Task: estimate the PBEsol result for the tantalum niobium nitride TaNb₇N₈ (P2/m, no. 10).
Answer: a-axis length 5.385 Å, lattice parameter b 3.086 Å, lattice constant c 10.27 Å, D_calc 9.318 g/cm3, mean nearest-neighbour (NN) spacing 2.159 Å and angle between the a and c axes of the conventional cell 99.93 °

Q: What does PBEsol give for a sheet of SbVN2Cl2?
A: The density of states within about 0.2 eV of the Fermi energy is 0.372 states/eV per atom.

Task: estimate the r2SCAN result for the barium titanium zirconium oxide Ba₂TiZrO₆ (P4/mmm, no. 123) (-2% uniaxial strain along [100]).
Answer: V/N 13.6 Å³ per atom

Task: estimate the PBE result for the barium bismuth tantalum oxide Ba₂BiTaO₆ (Pmm2, no. 25) (remark: doubtful: it includes the strain energy of another functional's geometry).
Answer: ΔHf -2.45 eV atom⁻¹

Task: estimate the PET-OMat-S (machine-learned potential) result for the barium mercury cobalt oxide Ba₂HgCoO₄ (P4/mmm, no. 123) (remark: without LO-TO splitting).
Answer: highest phonon wavenumber at q = 0 (without LO–TO splitting) 584 cm-1

Q: What does SevenNet-l3i5 (machine-learned potential) give for the barium titanium lead oxide Ba₂TiPbO₆ (P4/mmm, no. 123)?
A: The VRH shear modulus G is 76.54 GPa, the polycrystalline Young's modulus (Hill) is 189.3 GPa, the elastic constant C11 is 223.8 GPa, the elastic constant C12 is 71.23 GPa, the elastic constant C13 is 65.66 GPa and the elastic constant C33 is 225.5 GPa.

Task: estimate the WC result for the hafnium zirconium carbide HfZrC₂ (R3̄m, no. 166) (+0.8% biaxial strain in the (11-20) plane).
Answer: density of states within about 0.2 eV of the Fermi energy 0.151 states/eV per atom and average band velocity magnitude at EF 5.915 10⁵ m/s

Q: What does MACE-MPA-0 (machine-learned potential) give for the lead tin titanium oxide Pb₂SnTiO₆ (P4mm, no. 99) (started as Cm)?
A: The V/N is 13.8 Å³ per atom.

Task: estimate the r2SCAN result for the beryllium germanide Be₂Ge (Fm3̄m, no. 225) (+2.25% biaxial strain in the (110) plane).
Answer: lowest optical phonon frequency at Γ (imaginary shown as negative) 334.4 cm-1

Q: What does PBE give for Zn5Pb (R32)?
A: The density of states within about 0.2 eV of the Fermi energy is 0.267 states/eV per atom.

Q: What does PBE give for the scandium gallium aluminum nitride ScGaAl₂N₄ (Cm, no. 8)?
A: The shortest Al–X distance (X in the first shell) is 1.889 Å and the longest Al bond length in the first coordination shell is 1.979 Å.

Task: estimate the GW (G₀W₀@PBE) result for Bi₃GeSbTe₇ (P3m1, no. 156).
Answer: calculated energy band gap 0.52 eV

Q: What does PBEsol give for the lithium indium aluminum sulfide Li₂InAlS₄ (I4̄, no. 82)?
A: The average electron effective mass is 0.36 m₀.

Q: What does PET-OMat-S (machine-learned potential) give for Se (elemental selenium) (Pmma, no. 51) (-0.75% biaxial strain in the (010) plane) (remark: doubtful: it relaxed to a cell whose proportions differ from the given one's by over 8%)?
A: The V/N is 25.4 Å³ per atom.
In experiments on unstrained Se (P21/c), the volume is 28.47 Å³/atom (173 K, diffraction).

Task: estimate the PBE+D3(BJ) result for La2Ag3Cu3Al4 (Amm2) (+1.6% uniaxial strain along [010], other dimensions held).
Answer: density of states within about 0.4 eV of the Fermi energy 0.441 states/eV per atom

Q: What does r2SCAN give for Sr₂CuO₃ (distrontium copper trioxide) (Immm, no. 71) (on the lattice of Sr2PdO3)?
A: The density of states within about 0.2 eV of the Fermi energy is 0.123 states/eV per atom.

Q: What does PBE give for the Ni-In-Bi compound Ni₂InBi (Pmn2₁, no. 31) (+2.4% uniaxial strain along [010])?
A: The density of states within about 0.2 eV of the Fermi energy is 0.691 states/eV per atom, the ΔE vs. the undeformed cell is 1.449 meV/atom and the σ (uniaxial, tension positive) is 0.916 GPa.

Q: What does PET-OMat-S (machine-learned potential) give for WRuP2 (Pmn21)?
A: The V/N is 14.2 Å³ per atom.

Q: What does GFN1-xTB (tight binding) give for a sheet of Nb3S5Te?
A: The density of states within about 0.2 eV of the Fermi energy is 1.534 states/eV per atom.

Task: estimate the vdW-DF-cx result for fluorite magnesium difluoride (Fm3̄m, no. 225) (-3% uniaxial strain along [110]).
Answer: V/N 10.3 Å³ per atom
As measured, unstrained MgF2 (P42/mnm) has a volume of 10.73 Å³/atom (diffraction).

Task: estimate the HSE06@PBE result for hexagonal zinc telluride (P6₃mc, no. 186) (-1% uniaxial strain along [0001]).
Answer: calculated energy band gap 2.30 eV
In the lab, ZnTe (P63mc) shows a band gap of 2.3 eV (nanostructure, micro-photoluminescence of single nanowires at room temperature).

Q: What does PBEsol give for Ruddlesden-Popper Ba2SnO4 (I4/mmm) (+3% biaxial strain in the (001) plane)?
A: The strain component in the direction normal to (001) is -1.956 %.

Q: What does r2SCAN give for HLiO₆V₂ (R3, no. 146)?
A: The hole effective mass (harmonic mean over directions) is 2.894 m₀.

Task: estimate the rigid-ion Morse (force field) result for the barium zirconium titanium oxide Ba₃ZrTi₂O₉ (Pmm2, no. 25) (+1.12% shear strain between [010] and [100]) (remark: doubtful).
Answer: ΔE vs. the undeformed cell 0.581 meV/atom and shear component of the stress tensor 1.230 GPa

Task: estimate the PBE result for the indium scandium aluminum nitride InScAl₂N₄ (Pm, no. 6).
Answer: ΔHf -1.02 eV atom⁻¹

Task: estimate the LDA (VWN) result for L12 yttrium trialuminide.
Answer: calculated energy band gap 0.00 eV

Task: estimate the PBE result for Ti8Si5Ge3 (C2/m) (-2% biaxial strain in the (100) plane).
Answer: longest Ti bond length in the first coordination shell 3.148 Å and strain component in the direction normal to (100) 2.721 %

Task: estimate the PBE+U result for the rubidium chromium molybdenum oxide RbCrMo₂O₈ (P3̄, no. 147).
Answer: a-axis length 5.680 Å and lattice constant c 7.855 Å

Q: What does PET-OMat-S (machine-learned potential) give for Zr5CN4 (R-3m)?
A: The bulk modulus B is 232 GPa.

Q: What does PET-OMat-S (machine-learned potential) give for Hg₄Se₄SnTe (R3m, no. 160)?
A: The lowest optical phonon frequency at Γ (imaginary shown as negative) is -61.44 cm-1.

Q: What does rigid-ion Morse (force field) give for K2NiF4-type distrontium stannate (I4/mmm, no. 139) (+0.8% biaxial strain in the (110) plane)?
A: The V/N is 15.2 Å³ per atom.

Q: What does PBEsol give for Fe3Co (Cmmm) (-0.8% uniaxial strain along [100])?
A: The density of states within about 0.2 eV of the Fermi energy is 0.897 states/eV per atom, the average band velocity magnitude at EF is 3.169 10⁵ m/s, the spin polarization ratio near the Fermi energy is -5.25 %, the largest on-site spin moment is 2.397 μB, the ΔE vs. the undeformed cell is 0.436 meV/atom and the σ (uniaxial, tension positive) is -1.451 GPa.